## InGaAl₂Se₆ (P3̄m1), +1.5% biaxial strain in the (10-10) plane
vdW-DF-cx results
calculated band gap: 0.00 eV

## Mg$_{3}$ZnO$_{4}$ (#65), -1.6% uniaxial deformation along [010]
GW (G0W0@PBE) results
calculated band gap: 5.30 eV

## CsI (Fm-3m), +3% biaxial strain in the (111) plane, other dimensions held
GW (G0W0@PBE) results
calculated band gap: 5.88 eV
measured: unstrained CsI (phase not stated): band gap = 6.2 eV (Tl-activated, approximate)

## SrCaTi$_{2}$O$_{6}$ (#99), using the SrPbTi$_{2}$O$_{6}$ cell parameters
HSE03 results
calculated band gap: 3.05 eV

## BiSbSe$_{3}$, two-dimensional structure
optB86b-vdW results
calculated band gap: 0.71 eV

## GaS (R-3m), -2% uniaxial strain along [1-100]
PBE+D3(BJ) results
calculated band gap: 1.53 eV
measured: GaS (3-layer polytype, R-3m): band gap = 2.55 eV (film, room-temperature photoluminescence)

## platinum disulfide (#164)
optB86b-vdW results
calculated band gap: 0.29 eV
measured: band gap = 0.7 eV (powder, quoted from Hulliger)

## Pb$_{3}$S$_{2}$Se (#164)
PBEsol results
calculated band gap: 0.18 eV

## WMoS4 (P-3m1)
HSE06@PBE results
calculated band gap: 1.39 eV
measured: WMoS4 (alloy, P63/mmc): band gap = 1.4 eV (photoluminescence at ambient conditions)

## NbSi$_{5}$C$_{3}$Ge$_{3}$ (#156), (0001) biaxial strain, ε = +3.6%
PBEsol results
calculated band gap: 0.00 eV

## TlNaPb2I6 (P4/mmm)
HSE06@PBE results
calculated band gap: 1.79 eV

## NbSSe (#164)
vdW-DF-cx results
calculated band gap: 0.00 eV

## Mg$_{2}$YB$_{6}$ (#65)
PBEsol results
calculated band gap: 0.00 eV

## Cu$_{2}$SnO$_{4}$ (#121)
PBEsol results
calculated band gap: 0.00 eV

## Sr$_{2}$TiSnO$_{6}$ (#225), (001) biaxial strain, ε = +2%
HSE06 results
calculated band gap: 4.59 eV

## rutile magnesium fluoride (#136), (001) biaxial strain, ε = -2.4%
PBE results
calculated band gap: 7.15 eV
measured: unstrained MgF2 (P42/mnm): band gap = 12.4 eV (reflectance)

## ZrTa$_{2}$ (#139), +3% uniaxial deformation along [001]
LDA results
calculated band gap: 0.00 eV

## InSi$_{2}$VO$_{8}$ (#119)
PBE results
calculated band gap: 1.07 eV

## Zn$_{2}$PBr (#160), [11$\bar{2}$0], [1$\bar{1}$00] shear strain component = +3.38%
vdW-DF-cx results
remark: doubtful: so small a gap may close between the k-points
calculated band gap: 0.02 eV

## HfWO$_{5}$ (#6)
r²SCAN results
calculated band gap: 1.12 eV

## lithium niobate (#12), at a pressure of 12 GPa
r²SCAN results
calculated band gap: 3.41 eV
measured: LiNbO3 (R3c): optical gap = 3.9 eV (single crystal, 298 K, approximate, absorption edge near 320 nm, undoped, unreduced)

## BiSb$_{5}$Se$_{3}$Te$_{6}$, two-dimensional structure, uniaxially strained by -1.5% along a shortest lattice vector
PBEsol results
calculated band gap: 0.61 eV

## ZrTiGe$_{2}$ (#59), at a pressure of 3 GPa
PBE results
calculated band gap: 0.00 eV

## AsSbSeTe$_{2}$, two-dimensional structure
HSE06 results
calculated band gap: 0.64 eV

## Al$_{2}$CS (#160), (0001) in-plane biaxial strain of -3.6%, no out-of-plane cell relaxation
PBEsol results
calculated band gap: 0.48 eV

## PbSiGe$_{6}$ (#38), +0.8% uniaxial deformation along [010]
PBE results
calculated band gap: 0.00 eV

## Hf$_{2}$NbMoN$_{4}$ (#187), (0001) biaxial strain, ε = +0.5%
PBEsol results
calculated band gap: 0.00 eV

## Sn$_{3}$GeO$_{8}$ (#71), (100) in-plane biaxial strain of +1.5%, no out-of-plane cell relaxation
HSE06@PBE results
calculated band gap: 2.50 eV

## NaMgAs (#129), +0.75% uniaxial deformation along [001]
WC results
calculated band gap: 0.88 eV

## HfZrN2 (P4/mmm), -1.5% uniaxial strain along [110], other dimensions held
BLYP results
calculated band gap: 0.00 eV

## GaAs (P63/mmc), at 4 GPa
LDA (VWN)+SOC results
calculated band gap: 0.00 eV
measured: GaAs (phase not stated) at ambient pressure: band gap = 1.43 eV (E0 gap)

## K$_{3}$RbF$_{4}$ (#65)
PBEsol results
calculated band gap: 5.67 eV